Computed values

With DFT (LDA), we obtain for WC-type TaN an electronic DOS in a window of about ±0.2 eV centered on the Fermi energy of 0.037 states/eV per atom. Calculations on CaZn (#63) (shear strain of +1.2% between the [100] and [010] directions) with DFT-PBEsol (remark: doubtful) yield an avg. Fermi velocity vF of 4.464 10⁵ m/s. With DFT-PBEsol, we obtain for Ca₂MgO₃ (#71) a Debye temperature ΘD from the average sound velocity of 705.5 K. With PBEsol+D3(BJ), we obtain for ordered Cd₀.₅Hg₀.₅Se (#115) an average volume per atom of 27.4 Å3/atom. Calculations on Nb₅Si₃ (#140) (-3.6% biaxial strain parallel to (110), zero out-of-plane strain) with DFT-r2SCAN yield a ⟨dNN⟩ of 2.506 Å, a shortest Nb–neighbor distance in the first coordination shell of 2.516 Å and a maximum distance from Nb to its first-shell neighbors of 3.146 Å. Measurements on C8H10N2O3 (Cc) find a volume of 10.17 Å³/atom (223 K, diffraction). With rVV10, we obtain for C₈H₁₀N₂O₃ (#9) an average volume per atom of 9.2 Å3/atom. Calculations on FeSeSN₃Cl₂ (#2) with DFT-HSE06 yield a magnetic moment per atom of 0.38 μ_B/atom. Calculations on ordered WReS₃.₅Te₀.₅ (#6) with vdW-DF3-opt1 yield an electronic DOS in a window of about ±0.4 eV centered on the Fermi energy of 0.463 states/eV per atom.